DFT results

Formula; Symmetry; System; Theory; Remark; Result; observed
PbSn2Te3(010) surface; Immm; film thickness 15.9 Å; rev-vdW-DF2; -; VBM depth below vacuum 4.44 eV; -
ordered Cd0.25Zn0.75S0.5Se0.5; Amm2; point defect As_S (next to 2 Cd and 2 Zn), 25% As substitution; DFT (r2SCAN); doubtful; "total spin moment per cell 0.347 μB; highest spin magnetic moment among all atomic sites 0.098 μB"; -
ScNi2Ge3; Fmmm; -; HSE12s; -; density of states within about 0.4 eV of the Fermi energy 0.370 states/eV per atom; -
BaBOF3; P2_1/c; point defect S_F (site 1 of 3), 1 of 24 replaced; r²SCAN+rVV10; doubtful: the cell isn't fully relaxed; "calculated width of the largest electronic gap close to E_F 5.256 eV; calculated energy gap between occupied and unoccupied states 0.924 eV"; -
Ba2LaTaO6; R-3; Cs substituting for Ba, 7.14% Cs; N12; -; "total spin moment per cell 0.997 μB; highest spin magnetic moment among all atomic sites 0.034 μB"; -
Pt7PdGe3Si5; Pm; point defect V_Ge (q = 0) (next to 2 Ge, 2 Pd and 4 Pt), periodic cell with 32 atoms; DFT (r2SCAN); -; "mean outward relaxation of the nearest neighbours around the defect -0.025 angstrom; largest host-atom relaxation distance 0.149 angstrom"; -
Fe2AlB2 MAB phase; -; point defect Mn_Fe, 1 of 10 replaced; optB88-vdW; doubtful: it includes the strain energy of another functional's geometry; substitution energy E_sub -0.14 eV; -
ordered W0.25Mo0.75S0.5Se1.5; Pm; point defect V_Mo (q = 0) (site 3 of 3), periodic cell with 24 atoms; optB88-vdW; doubtful: the cell, or its vacuum, may be too small for this result; calculated energy gap between occupied and unoccupied states 0.137 eV; -
PuCo2; Fd-3m; -; DFT-PBEsol; doubtful; a 6.921 angstrom; a = 7.081 Å (Cu2Mg type)
TiCl3; C2/c; -; r²SCAN+D3(BJ); -; "a 5.948 angstrom; unit-cell parameter b 10.38 angstrom; c lattice constant 11.76 angstrom; mass density 2.821 g/cc; average nearest-neighbour interatomic distance 2.381 angstrom; β (conventional cell) 90.10 deg"; "a = 6.064, b = 10.57, c = 11.71 Å (X-ray diffraction, on the paper's own axes); TiCl3 (phase not stated): density = 2.69 g/cm³ (298 K)"
RhNi3(111) surface; Pm-3m; film thickness 4.1 Å; HSEsol; doubtful: it includes the strain energy of another functional's geometry; surface energy per unit area 1.86 J m-2; -
Ni6Ge2Si; P-62m; (10-10) surface, 11.1 Å film; DFT (LDA); -; work function 4.94 eV; -